Calculated properties

Crystal	Symmetry	Functional	Remark	Mean atomic volume [Å³ per atom]	measured
ZnTe	P6422	Stillinger-Weber (force field)	doubtful: it relaxed to a cell whose proportions differ from the given one's by over 8%	26.8	ZnTe (F-43m): volume 28.22 Å³/atom (diffraction)
BiCu2Sn	Pmmn	PBE	-	21.7	-
KNaCr₂F₈	No. 71	PET-OMat-S (machine-learned potential)	-	15.3	-
BaTiO₂S	No. 6	PBE	-	18.6	-